DFT results

When O3-LiNiO2 (-0.75% biaxial strain in the (0001) plane) is calculated with PBE, the magnetic moment per atom is 0.25 μ_B/atom.
We ran PBEsol on Gd2 O8 Si1 W1 [No. 82] (at 4 GPa) and found that its magnetic moment per atom is 1.17 μ_B/atom.
When Ga1 Mg2 O5 V1 [No. 9] is calculated with r2SCAN, the magnetic moment per atom is 0.22 μ_B/atom.
When Cu1 N2 Rb1 Sc1 [No. 115] (+3% uniaxial strain along [100]) is calculated with HSE06, the magnetic moment per atom is 0.20 μ_B/atom.
When Ca1 Co10 Ti1 [No. 191] is calculated with PBE (remark: doubtful), the magnetic moment per atom is 1.22 μ_B/atom.
We ran PBEsol on Ag1 Co1 Cu3 [No. 107] (+1.6% biaxial strain in the (001) plane, other dimensions held) and found that its magnetic moment per atom is 0.32 μ_B/atom.
We ran PBEsol on Ge2 Pb1 V1 [No. 123] and found that its magnetic moment per atom is 0.38 μ_B/atom.
When Li1 Na1 Ni2 O4 [No. 74] is calculated with r2SCAN, the magnetic moment per atom is 0.25 μ_B/atom.
When Ti2VSnSe8 [P-3m1] is calculated with PBE+D3(BJ), the magnetic moment per atom is 0.09 μ_B/atom.
We ran PBEsol on Mn1 Rb1 Sb1 [No. 129] (-1.5% biaxial strain in the (001) plane) and found that its magnetic moment per atom is 0.00 μ_B/atom.
When siderite (FeCO3) [R-3c] (on the lattice of MnCO3) is calculated with r2SCAN, the magnetic moment per atom is 0.00 μ_B/atom.
We ran r2SCAN on Al3 Cr1 [No. 221] and found that its magnetic moment per atom is 0.73 μ_B/atom.
We ran r2SCAN on LiFeAs [P4/nmm] (on the lattice of LiFeP) and found that its magnetic moment per atom is 0.80 μ_B/atom.
We ran WC on Hg1 Mn1 S2 [No. 156] (remark: not the ground state) and found that its magnetic moment per atom is 1.25 μ_B/atom.
In the lab, Ag1 Cr1 Se2 (hexagonal delafossite-type, polar R3m) shows a saturation moment per atom of 0.7 μB (single crystal, in a saturating field, pulsed-field magnetization). We ran PBEsol on Ag1 Cr1 Se2 [No. 160] (spins ferromagnetic) and found that its magnetic moment per atom is 0.75 μ_B/atom.
When V5MnO9F3 [Amm2] is calculated with r2SCAN, the magnetic moment per atom is 0.61 μ_B/atom.